{"compound": "CsW3Br3Cl4", "space_group": "R3", "method": "HSE06", "theoretical minimum direct band gap [eV]": 4.24, "theoretical Eg^SOC [eV]": 3.96}
{"compound": "TiV2O7", "space_group": "Pbca", "method": "r2SCAN+U", "theoretical minimum direct band gap [eV]": 2.50}
{"compound": "LaAlO3 (lanthanum aluminate)", "space_group": "Imma", "method": "HSE06", "theoretical minimum direct band gap [eV]": 5.20, "experiment": "LaAlO3 (R-3c): band gap 5.6 eV (single crystal, optical measurement)"}
{"compound": "GeSi", "space_group": "Pnma", "method": "HSE06", "theoretical minimum direct band gap [eV]": 0.81}
{"compound": "SiO2 (silica)", "space_group": "C2/m", "method": "HSE06", "theoretical minimum direct band gap [eV]": 7.65, "experiment": "SiO2 (P42/mnm): optical gap 8.75 eV (single crystal, 290 K, optical absorption threshold)"}
{"compound": "LiAgS", "space_group": "R-3m", "method": "HSE06", "theoretical minimum direct band gap [eV]": 1.94}
{"compound": "SrMgBeAl2N4", "space_group": "P2/m", "method": "HSE06", "theoretical minimum direct band gap [eV]": 3.92, "calculated density [g/cm3]": 3.84, "E_hull (compound itself excluded from the hull) [meV atom⁻¹]": 58}
{"compound": "thoreaulite (SnTa2O6)", "method": "HSEsol", "theoretical minimum direct band gap [eV]": 2.99, "theoretical Eg^SOC [eV]": 2.94, "calculated density [g/cm3]": 8.40, "E_hull (compound itself excluded from the hull) [meV atom⁻¹]": -24}
{"compound": "InSb3O6", "space_group": "Pbca", "method": "HSE06", "theoretical minimum direct band gap [eV]": 2.54}
{"compound": "MgCd3Se4", "space_group": "P-43m", "method": "r2SCAN", "theoretical minimum direct band gap [eV]": 1.57}
{"compound": "ZnTeSe2", "space_group": "I-43m", "method": "HSE06", "theoretical minimum direct band gap [eV]": 1.41}
{"compound": "zinc-blende beryllium telluride", "method": "HSE06", "theoretical minimum direct band gap [eV]": 4.47, "calculated density [g/cm3]": 5.07, "E_hull (compound itself excluded from the hull) [meV atom⁻¹]": -500, "experiment": "smallest direct gap 4.1 eV (zinc blende, 300 K, optical reflection), density 5.09 g/cm³ (zincblende, calculated (X-ray) density)"}